| Crystal | Symmetry | System | experiment | Method | Remark | Result |
|---|---|---|---|---|---|---|
| MgCuO2 | Cmme | - | - | DFT (r2SCAN) | - | V/N 9.4 Å^3/atom |
| AgIrS2 | P-3m1 | - | - | rev-vdW-DF2 | - | bulk modulus 105 GPa |
| rhombohedral ordered Mg0.2Hg0.8Se0.4Te0.6 | R3m | - | - | DFT (LDA) | - | V/N 31.4 Å^3/atom |
| orthorhombic Al1 Ga1 Sc1 Zn1 | Pmmm | - | - | DFT (r2SCAN) | - | ΔHf -0.49 eV/atom |
| Hg2ZnSSe2 | P3m1 | - | - | DFT (r2SCAN) | without LO-TO splitting | top zone-centre optical mode 314 cm⁻¹ |
| orthorhombic Ag2 K2 S4 Ti1 | C222 | - | - | DFT-PBEsol | - | ΔHf -1.01 eV/atom |
| monoclinic Ba2 Br5 Cl1 Sr1 | Cm | - | - | hybrid DFT (HSE06) | - | computed electronic band gap 5.62 eV |
| orthorhombic Mo3 Ta1 | Cmcm | - | - | DFT (r2SCAN) | - | V/N 16.1 Å^3/atom |
| tetragonal S2 V3 | I4/mmm | - | - | HSEsol | - | computed electronic band gap 0.00 eV |
| In3AsSb2 | P3m1 | - | - | hybrid DFT (HSE06) | - | ΔHf -0.25 eV/atom |
| hexagonal La2O3 | P-3m1 | +3.6% shear strain between [1-100] and [0001] | - | DFT (r2SCAN) | - | lowest zone-center optical phonon frequency (negative if imaginary) 101.8 cm⁻¹; average κL at room temperature 3.741 W/(m K); lattice thermal conductivity perpendicular to the c axis at room temperature 3.787 W/(m K); κL,c(300 K) 3.649 W/(m K); directionally averaged lattice thermal conductivity at room temperature without isotope scattering 3.742 W/(m K) |
| monoclinic Cu1 Pt2 | C2/c | - | - | hybrid DFT (HSE06) | - | N(E) within ~0.2 eV of EF 0.696 states/eV per atom |
| tetragonal Ca3 O7 Ti2 | I4/mmm | - | Ca3 O7 Ti2 (Cmc21): formation enthalpy -3.454 eV/atom (298 K) | r2SCAN+D3(BJ)-ATM | - | ΔHf -3.41 eV/atom |
| orthorhombic Al1 Ru1 Ti1 | Cmcm | - | - | DFT-PBEsol | - | bulk modulus 173 GPa |
| Sc2Y3AlN6 | Cmmm | - | - | EV93 | - | conduction-band effective mass 0.24 mₑ |
| rhombohedral Al1 Bi1 Cd1 S1 | R3m | - | - | DFT-PBEsol | - | ΔHf -0.30 eV/atom |
| orthorhombic Cl2 Cu1 Li4 N1 | Immm | - | - | DFT-PBEsol | - | ΔHf -1.08 eV/atom |
| monoclinic Na2 O4 Sb1 Y1 | P2/m | - | - | WC | - | computed minimum vertical band gap 1.794 eV |
| rhombohedral Pt1 S6 Sn1 Ti1 | R3 | - | - | SCAN+rVV10 | - | computed electronic band gap 0.74 eV |
| cubic cesium hexafluorohafnate (Cs2HfF6) | Fm-3m | - | Cs2HfF6 (P-3m1): volume 19.65 Å³/atom (diffraction) | hybrid DFT (HSE06) | - | V/N 22.8 Å^3/atom |
| orthorhombic Al1 Cu1 Se1 Te1 | I2_12_12_1 | - | - | SCAN+rVV10 | - | ΔHf -0.51 eV/atom |
| Sc3Ru2Tl | P4/mmm | - | - | SG4 | - | V/N 18.1 Å^3/atom |
| orthorhombic ordered Ba0.5Sr0.5Ag2GeSi | Amm2 | +1.5% biaxial strain in the (001) plane | - | hybrid DFT (HSE06) | - | computed electronic band gap 0.00 eV |
| orthorhombic GeS | Pnma | +4.5% shear strain between [010] and [100] | - | BEEF-vdW | - | lowest zone-center optical phonon frequency (negative if imaginary) 26.56 cm⁻¹ |
| hexagonal ordered LuCl1.5I1.5 | P-6 | - | - | DFT (LDA) | - | hole eff. mass (directional harmonic avg.) 0.408 mₑ |
| hexagonal Al1 Pt1 Zr1 | P6_3/mmc | - | - | EAM (force field) | - | G_VRH 30.65 GPa; polycrystalline Young's modulus (Hill) 85.10 GPa; C11 189.2 GPa; C12 115.7 GPa; C13 90.76 GPa; C33 175.0 GPa |
| stranskiite (CuZn2As2O8) | - | - | - | DFT-PBEsol | - | largest atomic spin magnetic moment 0.616 Bohr magnetons |
| tetragonal Ba1 Mn1 Sb1 | P4/nmm | - | - | DFT (r2SCAN) | not the ground state | N(E) within ~0.2 eV of EF 0.391 states/eV per atom; spin polarisation of the electronic states near the Fermi level -82.48 %; G_VRH 19.89 GPa; polycrystalline Young's modulus (Hill) 51.05 GPa; C11 82.45 GPa; C12 13.18 GPa |
| β-molybdenum digermanide | I4/mmm | +4.5% shear strain between [001] and [100] | - | hybrid DFT (HSE06) | - | N(E) within ~0.2 eV of EF 0.085 states/eV per atom; strain energy 16.78 meV/atom; tangential stress 8.011 GPa |
| tetragonal ordered Ca3Mg0.5Cd1.5Al | I4mm | - | - | DFT (r2SCAN) | - | N(E) within ~0.4 eV of EF 0.559 states/eV per atom; highest zone-center phonon frequency of the computed cell 220.2 cm⁻¹; ΔH_mix relative to Ca3Mg2Al (P4/mmm) and Ca3Cd2Al (P4/mmm) 1.370 meV/atom |
| cubic Cr1 N4 Ti3 | Pm-3m | - | - | AM05 | - | N(E) within ~0.4 eV of EF 0.427 states/eV per atom; spin polarisation of the electronic states near the Fermi level 5.24 %; largest atomic spin magnetic moment 2.180 Bohr magnetons |
| orthorhombic Cu2 Rb1 S4 V1 | Ama2 | - | - | HISS | - | lowest zone-center optical phonon frequency (negative if imaginary) 39.38 cm⁻¹ |